Computed values

CaV4O9 (P4/n) was studied in r2SCAN+U, where its volume per atom equals 12.3 Å3/atom. Measurements on it find a volume of 12.42 Å³/atom (diffraction). Within DFT-r2SCAN, the (131) surface of Mg3Au2Zn (Cmmm) is found to have a surface formation energy of 0.86 J m-2. Within r2SCAN, from the optical spectrum, Fe5Co6Al (#71) is found to have an intraband plasma frequency of 6.05 eV. CdI2-type zirconium(IV) telluride was studied in r2SCAN+rVV10, where its bulk modulus equals 27 GPa.